DFT results

mBJ gives Hf2SnSiO8 (space group I-4m2) a calculated widest gap near the Fermi level of 5.124 eV and a calculated gap between filled and empty levels of 5.124 eV.
DFT-PBEsol gives Sr4AlGa3Si4H4 (space group P3m1) a formation energy of -0.47 eV per atom.
RPBE predicts that ScVC2 (11-20) (space group R-3m) (t_film = 7.7 Å) has a density of states within about 0.2 eV of the Fermi level of 0.408 states/eV per atom.
PBE+D3(BJ) gives a 2D slab of Zn2GeP2Cl2 (space group C2) (1L) a mean distance to the nearest neighbour of 2.284 Å, a height between the outermost atoms of 3.085 Å, a lattice constant a of 5.352 Å and a lattice constant b of 5.468 Å.
DFT-PBEsol predicts that a 2D slab of Al2In4Te3Se3 has an energy of mixing from In2TeSe and Al2TeSe as such sheets of 3.156 meV/atom.
DFT-PBEsol gives ordered Sc0.6Al0.4N (space group Immm) a lattice constant a of 3.042 Å, a lattice constant b of 4.377 Å, a lattice constant c of 15.20 Å, a density of 4.246 g/cm³, a mean distance to the nearest neighbour of 2.119 Å and a shortest distance between two atoms of 2.081 Å.
DFT-r2SCAN predicts that α-KHF2 (100) (t_film = 5.5 Å) has a distance between the film's outermost nuclei of 4.280 Å and a shortest distance between two atoms of 1.056 Å.
In experiments on ZnCO3 (R-3c), the volume is 9.39 Å³/atom (diffraction). PET-OMAD-S (machine-learned potential) gives smithsonite (ZnCO3) (space group R-3c) a volume of 9.3 Å³ per atom.
HSE06@PBE predicts that Al5SbP3As (space group P1) has a calculated band gap of 2.02 eV.
PET-OMAD-S (machine-learned potential) gives C_B^0 in LiB2C4 (space group Cmmm) (28-atom simulation cell, with respect to the elemental phases) a formation energy of -1.12 eV.
HSE06@PBE gives a 2D slab of Re3S4Cl (space group P-1) (2-layer-thick film) a calculated smallest direct gap of 2.163 eV.
DFT-r2SCAN predicts that the (010) surface of Sn2Sb2SeTe4 (space group Cm) (9.1 Å film) (remark: doubtful: it includes the strain energy of another functional's geometry) has a surface energy of 0.21 J/m².
DFT (LDA) gives monoclinic AlGaO3 (100) (t_film = 11.8 Å) an electron affinity of 4.37 eV.
WC predicts that Li2AuP (space group P63/mmc) has a density of states within about 0.4 eV of the Fermi level of 0.082 states/eV per atom.
Measurements on Ag2CO3 (P21/m) find a = 4.852, b = 9.553, c = 3.255 Å (diffraction structure refinement, on the paper's own axes) and a density of 6.077 g/cm³ (monoclinic, 293 K). DFT-PBEsol predicts that Ag2CO3 (space group P21/m) has a lattice constant a of 3.140 Å, a lattice constant b of 9.584 Å, a lattice constant c of 4.948 Å, a density of 6.180 g/cm³, a mean distance to the nearest neighbour of 1.587 Å and a β of the conventional cell of 95.71 °.
DFT-r2SCAN gives Ca3GeS (space group Pnma) a formation energy of -1.34 eV per atom.
DFT-PBEsol gives Pb5SSe2Te2 (space group R3m) a calculated band gap of 0.35 eV.
In experiments on bulk Zr2Al (phase not stated), the band gap is 0 eV (metallic, no gap). DFT (LDA) gives the (101) surface of Zr2Al (space group I4/mcm) (8.5 Å film) a calculated band gap of 0.00 eV.
DFT-PBE gives a slab model of the (010) surface of TiSi (around 12 angstroms thick, outermost titanium swapped out for zirconium) a density of states within about 0.2 eV of the Fermi level of 0.651 states/eV per atom.
PET-MAD-S 1.6 (machine-learned potential) gives Ga_In^0 in InGaNAs (space group R3m) (28-atom simulation cell, with respect to the elemental phases) a formation energy of 0.17 eV.
DFT-PBE predicts that V_Ti^0 in ordered Zr0.5Ti0.5N (space group P4/mmm) (32-atom simulation cell, with respect to the elemental phases) (remark: doubtful: it includes the strain energy of another functional's geometry) has a formation energy of 2.58 eV.
Experiment gives CsI3 (Pnma) a volume of 47.45 Å³/atom (diffraction). PET-OMAD-S (machine-learned potential) predicts that CsI3 (space group Pnma) has a volume of 46.2 Å³ per atom.
PET-OMat-S+D3(BJ) (machine-learned potential) gives a 2D slab of InTe (space group P63/mmc) (2-layer-thick film) a cleavage energy of 0.31 J/m².
When GeO2 (phase not stated) is measured, the formation enthalpy is -580 kJ/mol (298 K). DFT (LDA) gives GeO2 (space group P63/mmc) a formation energy of -1.49 eV per atom.